Al4Sb3P [P-43m, cubic] | DFT-PBEsol | density: 3.897 g/cm³ | mean distance to the nearest neighbour: 2.518 Å | lattice constant a: 5.989 Å | mean distance from the Al site to its 4 nearest neighbours: 2.596 Å
In2GaAs3 [P3m1, trigonal] | DFT-PBE | density: 5.237 g/cm³ | mean distance to the nearest neighbour: 2.584 Å | lattice constant a: 4.276 Å | lattice constant c: 20.99 Å | mean distance from the As site to its 4 nearest neighbours: 2.621 Å
Mn [Fm-3m] | DFT-PBEsol | density: 8.732 g/cm³ | mean distance to the nearest neighbour: 2.454 Å | lattice constant a: 3.470 Å | mean distance from the Mn site to its 12 nearest neighbours: 2.454 Å [measured: Mn (I-43m): density 7.39 g/cm³ (298 K)]
B2 NiMn [Pm-3m, cubic] | DFT-PBEsol | density: 8.002 g/cm³ | mean distance to the nearest neighbour: 2.483 Å | lattice constant a: 2.868 Å | mean distance from the Mn site to its 8 nearest neighbours: 2.483 Å [measured: a = 2.98 Å (diffraction)]
NiCu7 [Fm-3m, cubic], -1% equibiaxial strain in (001) | DFT-PBEsol | density: 9.397 g/cm³ | mean distance to the nearest neighbour: 2.486 Å | shortest distance from Cu to its first shell of neighbours: 2.486 Å | longest distance from Cu to its first shell of neighbours: 2.516 Å | strain normal to the (001) plane: 1.387 %
In5P2AsBi2 [Cm] | DFT (r2SCAN) | density: 6.076 g/cm³ | mean distance to the nearest neighbour: 2.648 Å | lattice constant a: 23.02 Å | lattice constant b: 4.428 Å | lattice constant c: 6.292 Å | β of the conventional cell: 105.8 °
NaFeHf2O6 [I-42m, tetragonal] | DFT-PBEsol (remark: not the ground state) | density: 7.379 g/cm³ | mean distance to the nearest neighbour: 2.106 Å | lattice constant a: 5.443 Å | lattice constant c: 8.080 Å | mean distance from the Fe site to its 4 nearest neighbours: 2.051 Å
La5ScO9 [R3, rhombohedral] | DFT-PBEsol | density: 6.310 g/cm³ | mean distance to the nearest neighbour: 2.262 Å | lattice constant a: 6.637 Å | lattice constant c: 18.28 Å | mean distance from the Sc site to its 4 nearest neighbours: 2.018 Å
cubic LiWO3 [Pm-3m, cubic] | DFT (r2SCAN) | density: 6.884 g/cm³ | mean distance to the nearest neighbour: 2.091 Å | lattice constant a: 3.862 Å | mean distance from the Li site to its 12 nearest neighbours: 2.731 Å
In2Sc3N5 [C2/m, monoclinic] | DFT-PBEsol | density: 6.130 g/cm³ | mean distance to the nearest neighbour: 2.229 Å | lattice constant a: 10.17 Å | lattice constant b: 4.547 Å | lattice constant c: 7.173 Å | β of the conventional cell: 134.8 °
ScGaP [P-62m, hexagonal] | DFT-PBEsol | density: 4.845 g/cm³ | mean distance to the nearest neighbour: 2.608 Å | lattice constant a: 6.943 Å | lattice constant c: 3.587 Å | mean distance from the Ga site to its 12 nearest neighbours: 2.890 Å
FePtMn [Imm2, orthorhombic] | DFT-PBE (remark: not the ground state) | density: 12.09 g/cm³ | mean distance to the nearest neighbour: 2.619 Å | lattice constant a: 2.846 Å | lattice constant b: 3.311 Å | lattice constant c: 8.916 Å | mean distance from the Mn site to its 12 nearest neighbours: 2.730 Å
dimanganese antimonide [P4/nmm, tetragonal], ferromagnetic (100) planes stacked antiferromagnetically | DFT-PBEsol | density: 8.618 g/cm³ | mean distance to the nearest neighbour: 2.484 Å [measured: Mn2Sb (tetragonal, P4/nmm): density 6.99 g/cm³]
Pt3Al4 [C2/m, monoclinic] | DFT-PBEsol | density: 11.27 g/cm³ | mean distance to the nearest neighbour: 2.563 Å | lattice constant a: 8.631 Å | lattice constant b: 3.579 Å | lattice constant c: 6.621 Å | β of the conventional cell: 92.85 °
cubic perovskite strontium hafnate | DFT-PBEsol | density: 7.591 g/cm³ | mean distance to the nearest neighbour: 2.218 Å | lattice constant a: 4.096 Å | shortest distance from Hf to another atom: 2.048 Å [measured: a = 4.08 Å (E2_1 (perovskite type), listed as cubic, diffraction); SrHfO3 (perovskite): density 7.74 g/cm³ (from unit-cell volume)]
WCrO6 [P4/mmm, tetragonal] | DFT-PBE | density: 5.248 g/cm³ | mean distance to the nearest neighbour: 1.851 Å | lattice constant a: 3.758 Å | lattice constant c: 7.433 Å | mean distance from the Cr site to its 6 nearest neighbours: 1.854 Å
NbSi3C2Ge2 [P3m1] | rev-vdW-DF2 | density: 4.911 g/cm³ | mean distance to the nearest neighbour: 2.151 Å | lattice constant a: 3.066 Å | lattice constant c: 28.79 Å | mean distance from the Nb site to its first shell of neighbours: 2.848 Å
tungsten trisulfide [P4/ncc, tetragonal] | DFT-PBEsol | density: 4.822 g/cm³ | mean distance to the nearest neighbour: 2.195 Å | lattice constant a: 5.790 Å | lattice constant c: 11.51 Å | shortest distance from W to another atom: 2.113 Å
carbon dioxide [C2221, orthorhombic] | DFT (r2SCAN) | density: 3.111 g/cm³ | mean distance to the nearest neighbour: 1.379 Å | lattice constant a: 3.881 Å | lattice constant b: 7.147 Å | lattice constant c: 6.775 Å | mean distance from the C site to its 4 nearest neighbours: 1.387 Å [measured: CO2 (cubic, Pa-3): density 1.56 g/cm³ (194 K)]
rock-salt silicon carbide | DFT-PBE | density: 3.988 g/cm³ | mean distance to the nearest neighbour: 2.029 Å | lattice constant a: 4.057 Å | mean distance from the Si site to its 6 nearest neighbours: 2.029 Å [measured: SiC (phase not stated): density 3.2 g/cm³ (fiber)]
In2GaAlSe6 [R3, rhombohedral] | DFT-PBEsol | density: 5.747 g/cm³ | mean distance to the nearest neighbour: 2.586 Å | lattice constant a: 6.688 Å | lattice constant c: 17.91 Å | mean distance from the Se site to its first shell of neighbours: 2.621 Å
K4HfCO6 [Imm2] | DFT-PBEsol | density: 3.521 g/cm³ | mean distance to the nearest neighbour: 1.941 Å | lattice constant a: 6.695 Å | lattice constant b: 10.20 Å | lattice constant c: 6.119 Å | mean distance from the Hf site to its 3 nearest neighbours: 1.944 Å
Cd2NF [P-3m1] | DFT (r2SCAN) | density: 7.265 g/cm³ | mean distance to the nearest neighbour: 2.391 Å | lattice constant a: 3.384 Å | lattice constant c: 5.943 Å | mean distance from the Cd site to its 6 nearest neighbours: 2.461 Å
In2AlSb3 [Cm, monoclinic], Cm ordering, 39% unlike pairs | DFT-PBEsol | density: 5.257 g/cm³ | mean distance to the nearest neighbour: 2.743 Å | lattice constant a: 14.99 Å | lattice constant b: 4.531 Å | lattice constant c: 12.79 Å | β of the conventional cell: 115.2 °
GaAl3N4 [P-43m, cubic], +1% equibiaxial strain in (001) | DFT-PBE | density: 3.893 g/cm³ | mean distance to the nearest neighbour: 1.920 Å | shortest distance from N to its first shell of neighbours: 1.912 Å | longest distance from N to its first shell of neighbours: 1.974 Å | strain normal to the (001) plane: -1.067 %
InGaO3 [R-3c] | DFT (r2SCAN) | density: 7.202 g/cm³ | mean distance to the nearest neighbour: 1.994 Å | lattice constant a: 5.311 Å | lattice constant c: 13.17 Å | mean distance from the Ga site to its 6 nearest neighbours: 1.978 Å
Y2GaInN4 [Cm, monoclinic] | DFT-PBE | density: 6.435 g/cm³ | mean distance to the nearest neighbour: 2.218 Å | lattice constant a: 11.04 Å | lattice constant b: 3.299 Å | lattice constant c: 5.957 Å | β of the conventional cell: 95.56 °
dimanganese arsenide [P-62m, hexagonal] | DFT-PBE | density: 7.585 g/cm³ | mean distance to the nearest neighbour: 2.442 Å | lattice constant a: 6.375 Å | lattice constant c: 3.448 Å | mean distance from the As site to its 9 nearest neighbours: 2.503 Å [measured: a = 6.363, c = 3.678 Å (Fe2P type)]
lutetium scandate [P3m1, trigonal] | DFT (LDA) | density: 7.941 g/cm³ | mean distance to the nearest neighbour: 2.120 Å | lattice constant a: 3.428 Å | lattice constant c: 5.506 Å | mean distance from the Lu site to its 8 nearest neighbours: 2.362 Å
S [P3121] | DFT-PBE | density: 1.647 g/cm³ | mean distance to the nearest neighbour: 2.080 Å | lattice constant c: 4.423 Å | mean distance from the S site to its 2 nearest neighbours: 2.080 Å [measured: S (Fddd): density 2.1 g/cm³ (293 K)]
Ga5BN4Sb2 [P3m1] | DFT (r2SCAN) | density: 5.920 g/cm³ | mean distance to the nearest neighbour: 1.968 Å | lattice constant a: 3.246 Å | lattice constant c: 20.25 Å | mean distance from the Sb site to its first shell of neighbours: 2.723 Å
MgFePd [Imma, orthorhombic] | DFT-PBE | density: 6.515 g/cm³ | mean distance to the nearest neighbour: 2.616 Å | lattice constant a: 4.773 Å | lattice constant b: 5.469 Å | lattice constant c: 7.287 Å | mean distance from the Mg site to its 16 nearest neighbours: 3.045 Å